First-principles data

formula & symmetry & case & measured & theory & remark & result \\
\hline
SrRuBi2 & C2/m, No. 12 & - & - & AM05 & doubtful & D(E) averaged from about 0.4 eV below to about 0.4 eV above E_F 0.437 states/eV per atom \\
Co2As & Pnma, No. 62 & - & Co2As (P-62m): volume = 12.40 Å³/atom (diffraction) & PET-OMat-S (machine-learned potential) & - & volume per atom 12.0 Å³/atom \\
W2C & Pbcn & (001) surface, 5.2 Å film & W2C (phase not stated): work function = 4.58 eV (Richardson constant 190 A/cm2K2) & GGA-PBEsol & - & work function φ 4.12 eV \\
ordered Sn0.5Si0.5O2 & Cmmm, No. 65 & Bi_Sn, 1 in every 4 substituted & - & HSE & - & calculated maximum bandgap in the neighbourhood of the Fermi energy 1.719 eV; calculated energy gap between occupied and unoccupied states 0.000 eV \\
RuVO4(100) surface & Cmmm, No. 65 & 6.5 Å slab & - & GGA-PBE & - & work function φ 5.27 eV \\
ordered Sn0.75Ge0.25C & - & freestanding sheet & - & GGA-PBEsol & doubtful: the cell and its end members may not have kept one structure & mixing energy relative to isostructural GeC and SnC sheets 30.27 meV/atom \\
TiSi & Cmmm, No. 65 & - & TiSi (Pnma): formation enthalpy = -39.2 kcal/mol (298 K) & GGA-PBEsol & doubtful: it includes the strain energy of another functional's geometry & ΔH_f -0.63 eV atom⁻¹ \\
zinc-blende ZnSe(110) surface & F-43m, No. 216 & 4.0 Å slab & surface energy = 0.6 J/m² ((110) face, fracture energy, fracture experiments) & PBE+D3 & - & γ_surf 0.50 J/m^2 \\